1. δ′-NbN: LDA (VWN) computed E$_{g}$ 0.00 eV; vs measured: NbN (Fm-3m): band gap = 0 eV (a metal, no gap)
2. SiGe4C (P3m1), +2.25% uniaxial strain along [1-100], other dimensions held: r²SCAN lowest zone-center optical phonon frequency (negative if imaginary) 70.57 cm-1
3. Lu3 Mg1 N1 (Pm$\bar{3}$m): MACE-MPA-0 (machine-learned potential) Hill shear modulus 45.19 GPa, E$_{VRH}$ 116.4 GPa, C11 132.5 GPa, C12 70.98 GPa, C44 58.46 GPa, Voigt-Reuss-Hill Poisson ratio ν$_{VRH}$ 0.288
4. Nb3 Rh1 (Pm$\bar{3}$n), ε$_{biax}$ = -0.75% in the (001) plane: HSE computed E$_{g}$ 0.00 eV; vs measured: unstrained Nb3 Rh1 (Pm-3n): band gap = 0 eV (a metal, no gap)
5. Ir6 Rh1 Ti1 (Fm$\bar{3}$m): DFT-LDA (remark: doubtful: it includes the strain energy of another functional's geometry) E$_{f}$ -0.36 eV per atom
6. F6 N1 O2 Pt1 (Cmmm), under an applied pressure of 2 GPa: r2SCAN+D3(BJ) lowest zone-center optical phonon frequency (negative if imaginary) -251.6 cm-1
7. hexagonal Mn$_{3}$Ge (P6$_{3}$/mmc), +2.4% biaxial strain parallel to (0001), zero out-of-plane strain: LDA (VWN) density of states within about 0.2 eV of the Fermi energy 0.997 states/eV per atom, spin polarization around the Fermi energy -18.06 %, largest on-site spin moment 2.997 μ_B; vs measured: unstrained Mn3Ge (D0_19, P63/mmc): ordered moment = 2.4 μB (for Mn, 77 K, composition Mn3.4Ge)
8. Mo2 Si3 Ti1 (Amm2): SevenNet-l3i5 (machine-learned potential) E$_{f}$ -0.53 eV per atom
9. Hf2 N1 (I4$_{1}$/amd): TM computed E$_{g}$ 0.00 eV
10. Ag1 Ti2 (I4/mmm), uniaxial [100] strain of -2%: r²SCAN density of states within about 0.2 eV of the Fermi energy 0.692 states/eV per atom, mean Fermi velocity ⟨v$_{F}$⟩ 3.364 10⁵ m/s, total energy per atom referenced to zero strain 2.766 meV/atom, uniaxial stress (+ tensile, − compressive) -2.136 GPa
11. 1T-NbTe2 (P-3m1): PBEsol+DMFT largest long-lived d-shell local moment in the paramagnetic state 0.205 μ_B, highest instantaneous on-site magnetic moment of the d electrons 1.774 μ_B, quasiparticle mass enhancement 1.151
12. Al1 Ta1 Ti1 W1 (Imm2): GGA-PBEsol (remark: doubtful: differences from other cells or methods may come from unequal k-meshes, smearings or other settings) maximum phonon frequency at Γ (simulation cell) 341.5 cm-1